We ran hybrid DFT (HSE06) on HfSnO4 (Cmmm) (-4.5% biaxial strain in the (001) plane, other dimensions held) and found that its calculated minimum direct band gap is 4.841 eV.
In the lab, LuTaO4 (P2/c) shows a static permittivity of 16.2 (M'-type fergusonite, P2/a, ceramic, 300 K, infrared reflectivity fit). When M'-type LuTaO₄ is calculated with DFT (PBEsol), the static dielectric constant is 18.0.
When Mn2Fe2PdPt (P2/m) (on the lattice of Mn2Fe2PdNi) is calculated with DFT (r2SCAN), the DOS near EF (about ±0.2 eV) is 0.623 states/eV per atom, the spin polarisation near the Fermi level is -47.98 % and the maximum spin magnetic moment on a single atom is 3.644 Bohr magnetons.
When monoclinic InGa₂BPN₃ (Cm) is calculated with hybrid DFT (HSE06), the ΔHf is -0.13 eV per atom.
We ran SevenNet-l3i5 (machine-learned potential) on monoclinic Cs₂MgPbSe₃S (Cm) and found that its V/N is 35.7 Å³/atom.
When cubic LiMgPtSb (F4̄3m) is calculated with r2SCAN+SOC, the DOS near EF (about ±0.2 eV) is 0.080 states/eV per atom.
When tetragonal HfZr₃Hg₂ (P4mm) is calculated with HISS (remark: without LO-TO splitting), the highest phonon wavenumber at q = 0 (without LO–TO splitting) is 221 1/cm.
In the lab, BI3 (P63/m) at ambient pressure shows a volume of 38.96 Å³/atom (diffraction). We ran r2SCAN+D4 on hexagonal BI₃ (P6₃/m) (at 2 GPa) and found that its V/N is 33.3 Å³/atom.
We ran PET-OMAD-S (machine-learned potential) on monoclinic NaLiZrSe₃ (C2/m) and found that its ΔHf is -1.32 eV per atom.
Experimentally, unstrained PbTe (Fm-3m) has a volume of 33.90 Å³/atom (diffraction). When altaite (PbTe) (+2.4% uniaxial strain along [111]) is calculated with DFT (r2SCAN), the V/N is 35.2 Å³/atom.
When monoclinic Mg₂Pb₄TeSSe₄ (C2/m) is calculated with DFT (r2SCAN), the V/N is 27.0 Å³/atom.
When cubic Sc₄Cu₃Ru (Im3̄m) is calculated with DFT (PBEsol), the DOS near EF (about ±0.4 eV) is 0.699 states/eV per atom, the shear modulus (VRH average) is 46.90 GPa, the E_VRH is 123.5 GPa, the frequency of the highest optical mode at Γ in the computed cell is 251.2 1/cm, the mixing energy relative to ScRu and ScCu in the Pm3̄m structure is -21.39 meV atom⁻¹ and the Poisson's ratio (Voigt–Reuss–Hill average) is 0.317.
When trigonal Sn₂Ge₃C (P3m1) (-1.2% biaxial strain in the (10-10) plane) is calculated with DFT (PBEsol), the lowest Γ-point phonon frequency excluding acoustic modes (imaginary reported as negative) is 39.69 1/cm.
We ran M05 on Li2CdGeSe2Te2 (Fmm2) (-1% biaxial strain in the (010) plane) and found that its calculated E_gap is 2.48 eV.
When orthorhombic Cd₃PbSe₄ (Pmmm) is calculated with DFT (r2SCAN), the ΔHf is -0.64 eV per atom.
In the lab, unstrained Y2Si2O7 (C2/m) shows a volume of 12.92 Å³/atom (280 K, diffraction). We ran DFT (r2SCAN) on beta-Y₂Si₂O₇ (-1% biaxial strain in the (001) plane) and found that its V/N is 12.9 Å³/atom.
When orthorhombic Rb₂NaAgTiS₄ (C222) is calculated with HLE17, the direction-averaged hole mass mh (harmonic mean) is 1.422 m_0.
We ran PET-OMAD-S (machine-learned potential) on monoclinic VNb₂N₃ (Cm) and found that its ΔHf is -1.32 eV per atom.
We ran MS0 on orthorhombic Hg₄STe₃ (Pmm2) (remark: doubtful: it includes the strain energy of another functional's geometry) and found that its ΔHf is -0.20 eV per atom.
When monoclinic Rb₂K₃NaF₆ (C2) is calculated with DFT-LDA, the electron effective mass m* is 0.54 m_0.
When tetragonal AlB₂N₃ (P4̄m2) (+1.5% biaxial strain in the (001) plane, other dimensions held) is calculated with hybrid DFT (HSE06), the nearest-neighbor distance averaged over all atoms is 1.674 angstrom, the shortest Al nearest-neighbour distance is 1.823 angstrom and the maximum distance from Al to its first-shell neighbors is 1.832 angstrom.
We ran SCAN on Cs2TiF6 (Fm-3m) and found that its ΔHf is -3.55 eV per atom.
When monoclinic Lu₂InSn₃O₆ (C2/m) (-2% biaxial strain in the (010) plane) is calculated with HSEsol+SOC (remark: doubtful), the E_strained − E_unstrained is 9.801 meV atom⁻¹.
When tetragonal Ti₃Cu₄ (I4/mmm) (-1% biaxial strain in the (001) plane) is calculated with DFT (PBEsol), the lowest Γ-point phonon frequency excluding acoustic modes (imaginary reported as negative) is 117.4 1/cm.